Computed values

formula; space group; case; experiment; functional; remark; result
rhombohedral Al2AsSb; R3m; -; -; r2SCAN meta-GGA; -; calculated band gap 0.89 eV
tetragonal Mn4Co4CN; P4/mmm; -; -; r2SCAN meta-GGA; -; magnetic moment 1.88 μB/atom
tetragonal BiSbO4; P-4m2; -; -; GGA-PBE; -; density of states within about 0.2 eV of the Fermi level 0.251 states/eV per atom
zinc-blende CdS; -; [001] axis strained uniaxially by +1.5%; -; r2SCAN meta-GGA; -; "energy relative to the unstrained cell 0.422 meV/atom; uniaxial stress, positive in tension 0.412 GPa"
tetragonal TiHfCN; P4/mmm; -2.4% equibiaxial strain in (100); -; GGA-PBE; -; volume 10.8 Å³/atom
InGaSSe; -; atomically thin sheet; -; r2SCAN meta-GGA; -; hole mass (harmonic mean over directions) 2.868 m_e
anti-CdCl2-type Cs2O; -; at 1.5 gigapascals; Cs2O (R-3m) at ambient pressure: band gap 2.0 eV; mBJ; -; calculated band gap 3.14 eV
monoclinic HfZrSe2Te2; P2/m; [001] axis strained uniaxially by +2.4%; -; DFT-LDA; -; calculated band gap 0.00 eV
hexagonal ThPt5; P6/mmm; -; -; r2SCAN meta-GGA; -; density of states within about 0.2 eV of the Fermi level 0.709 states/eV per atom
tetragonal AlNbO4; P-4m2; -; -; r2SCAN0; -; calculated smallest direct gap 4.758 eV
tetragonal TaNbRu2; P4/mmm; -3.6% biaxial strain parallel to (001), zero out-of-plane strain; -; GGA-PBE; -; lowest optical phonon at the zone centre (negative if imaginary) 113.1 cm⁻¹
orthorhombic Sr3NbRu2O9; Cmmm; +1% equibiaxial strain in (001); -; revPBE; -; magnetic moment 0.19 μB/atom
hexagonal TaNbN2; P-6m2; -; -; GGA-PBEsol; -; lowest optical phonon at the zone centre (negative if imaginary) 183.5 cm⁻¹
tetragonal LaMn2Ge2; I4/mmm; -4.5% biaxial strain parallel to (001), zero out-of-plane strain; unstrained LaMn2Ge2 (I4/mmm): ordered moment 3 μB (for Mn, 2 K, neutron diffraction); DFT-LDA; -; "density of states within about 0.2 eV of the Fermi level 0.563 states/eV per atom; spin polarisation near the Fermi level 17.78 %; largest spin moment on one atom 1.619 μB; energy relative to the unstrained cell 70.36 meV/atom; mean in-plane stress, positive in tension -16.37 GPa"
monoclinic HfZrSe4; Pc; -; -; GGA-PBE; -; calculated smallest direct gap 0.943 eV
trigonal ZrTi2W3N6; P3m1; -; -; r2SCAN meta-GGA; -; volume 10.3 Å³/atom
tetragonal LaCuOSe; P4/nmm; -1% equibiaxial strain in (001); unstrained LaCuOSe (ZrCuSiAs type, P4/nmm): band gap 2.8 eV; GGA-PBE; -; calculated band gap 1.56 eV
bcc Fe; Im-3m; -; volume 11.64 Å³/atom (10 K, diffraction); AM05; -; volume 10.8 Å³/atom
HfZrO4; Cmmm; -; -; r2SCAN+D3(BJ)-ATM; -; "shear modulus (Hill average) 103.5 GPa; Young's modulus (Hill average) 269.0 GPa; energy relative to the Pmmn structure 24.91 meV/atom; Poisson's ratio (Hill average) 0.299; longitudinal speed of sound in a polycrystal 7.032 km/s"
trigonal GaBNP; P3m1; at 5 gigapascals; -; GGA-PBE; -; lowest optical phonon at the zone centre (negative if imaginary) 156.7 cm⁻¹
cubic Li2AgSn; Fm-3m; -; -; PET-MAD-S 1.6 (machine-learned potential); -; lowest optical phonon at the zone centre (negative if imaginary) 74.85 cm⁻¹
TiGe2; I4/mmm; -; -; GGA-PBEsol; -; "density of states within about 0.2 eV of the Fermi level 0.870 states/eV per atom; mean Fermi velocity 4.339 10⁵ m/s; energy relative to the Fddd structure 173.6 meV/atom"
trigonal TiSn2SSe5; P3m1; [11-20] axis strained uniaxially by +1.5%; -; r2SCAN+D3(BJ); doubtful: the cells may differ in a second way, such as a distortion that only some of them made, so their differences needn't come from the stated change; "mean distance to the nearest neighbour 2.622 Å; shortest distance from Se to its first shell of neighbours 2.572 Å"
trigonal Ta4RuS8; P-3m1; -1.5% equibiaxial strain in (0001); -; PBE+D3(BJ); -; calculated band gap 0.00 eV